Calculated properties

hexagonal CaO [P6_3/mmc, No. 194]; r2SCAN; average volume per atom 13.9 Å3/atom; vs experiment: CaO (Fm-3m): volume = 13.92 Å³/atom (298 K, diffraction)
orthorhombic AgAuCo2Si4Sr2 [C222, No. 21]; PBEsol; average volume per atom 17.6 Å3/atom
rhombohedral AlBiO3, +0.8% biaxial strain parallel to (11-20); optB88-vdW; average volume per atom 11.7 Å3/atom
orthorhombic NbRu2Ta3W2 [Pmm2, No. 25]; r2SCAN; average volume per atom 16.3 Å3/atom
HfMgB4 [P6/mmm], 2 + 2 superlattice; PBEsol; average volume per atom 9.7 Å3/atom
GaAl3N3P [Amm2], at 6 GPa; PBEsol; average volume per atom 12.3 Å3/atom
wolframite InNbO4; HISS; average volume per atom 11.8 Å3/atom; vs experiment: volume = 11.96 Å³/atom (diffraction)
orthorhombic CrIrRu5Ti [Amm2, No. 38]; HSE06; average volume per atom 13.4 Å3/atom
monoclinic Be2S3Se2TeZn4 [Cm, No. 8]; PET-OMat-S (machine-learned potential); average volume per atom 20.7 Å3/atom
AlB2PAs2 [Imm2], at 10 GPa; PBEsol; average volume per atom 14.6 Å3/atom
tetragonal HgS5Zn4 [I-4, No. 82], +1.6% biaxial strain parallel to (001); r2SCAN; average volume per atom 20.9 Å3/atom
Ge2SiC [P-4m2], +2.25% uniaxial strain along [110]; LDA; average volume per atom 16.2 Å3/atom
trigonal C4HfSiV2 [P3m1, No. 156]; PBEsol; average volume per atom 12.0 Å3/atom
tetragonal AgAl3Co2 [P4/mmm, No. 123]; PBEsol; average volume per atom 12.8 Å3/atom
orthorhombic Al4IrTi [Cmmm, No. 65]; r2SCAN+SOC; average volume per atom 18.3 Å3/atom
rhombohedral F6HgLi2Mg [R3, No. 146]; PBEsol; average volume per atom 11.2 Å3/atom
sphalerite TeZn, uniaxial [111] strain of -1.6%; PBEsol; average volume per atom 27.7 Å3/atom; vs experiment: unstrained TeZn (F-43m): volume = 28.22 Å³/atom (diffraction)
hexagonal Cu3Ge2SiTi3 [P-62m, No. 189]; HSE06; average volume per atom 14.1 Å3/atom
trigonal Al2C2Ca [P-3m1, No. 164]; PBEsol; average volume per atom 12.8 Å3/atom
orthorhombic O8Ta2Zn3 [Cmce, No. 64]; PBEsol; average volume per atom 12.1 Å3/atom; vs experiment: O8Ta2Zn3 (C2/c): volume = 12.26 Å³/atom (diffraction)
hexagonal AsTa2 [P-62m, No. 189]; LAK; average volume per atom 17.2 Å3/atom
delafossite CuO2Sc [R-3m, No. 166], uniaxial [0001] strain of -1.2%; r2SCAN; average volume per atom 12.8 Å3/atom; vs experiment: unstrained CuO2Sc (R-3m): volume = 12.75 Å³/atom (diffraction)
rhombohedral Al5As4Sb [R3m, No. 160]; r2SCAN; average volume per atom 24.1 Å3/atom
orthorhombic AlGa3N4 [Amm2, No. 38], uniaxial [001] strain of +3%; r2SCAN; average volume per atom 11.3 Å3/atom